First-principles data

Ti$_6$Nb$_3$NiPd$_2$ in Cmmm was studied in BEEF-vdW, where its density of states within about 0.4 eV of the Fermi level equals 1.094 states/eV per atom.
Within HSE06, YScP2 in P4/mmm is found to have a theoretical band gap of 0.00 eV.
Within PBEsol, SrO$_2$ in Cmcm (+2% (001) biaxial strain, out-of-plane dimension fixed) is found to have an energy relative to the unstrained cell of 5.804 meV/atom and a mean in-plane stress, positive in tension of 2.553 GPa.
Within PBEsol, GeTiO$_4$ in Cc (-1% biaxial strain parallel to (100)) is found to have a volume of 20.8 Å³ per atom.
Measurements on Cu2GeS3 (Cc) find a formation enthalpy of -214 kJ/mol, or -0.369 eV per atom (by electromotive force measurements). Cu2GeS3 in Imm2 was studied in vdW-DF (remark: doubtful: it includes the strain energy of another functional's geometry), where its energy of formation equals -0.32 eV per atom.
Pd$_3$Zn in P$\bar{6}$m2 was studied in r2SCAN, where its resistivity from phonons at 300 K (in the basal plane) equals 4.931 μΩ cm, its resistivity from phonons at 300 K (along c) equals 6.121 μΩ cm, its electron-phonon coupling constant λ equals 0.161 and its electrons' mean free path at 300 K equals 20.62 nm.
Within LDA, AuB$_3$ in P$\bar{6}$m2 (in the unit cell of IrB$_3$) is found to have a density of states within about 0.2 eV of the Fermi level of 0.056 states/eV per atom.
LaHgSi in I41md was studied in HSE06, where its volume equals 24.7 Å³ per atom.
Within EAM (force field), A15 Ta$_3$Au (uniaxial [001] strain of +0.5%) is found to have an energy relative to the unstrained cell of 0.318 meV/atom and a uniaxial stress, positive in tension of 1.074 GPa.
Within HSE06, ZrTiGe$_2$Te$_2$ in P4mm (remark: without LO-TO splitting) is found to have a top optical phonon of 284 cm⁻¹.
Within r2SCAN, MgCd$_5$Te$_6$ in R3 is found to have a static permittivity of 9.8.
MgTiAuLi in F$\bar{4}$3m was studied in PBEsol+DMFT, where its theoretical band gap equals 0.47 eV.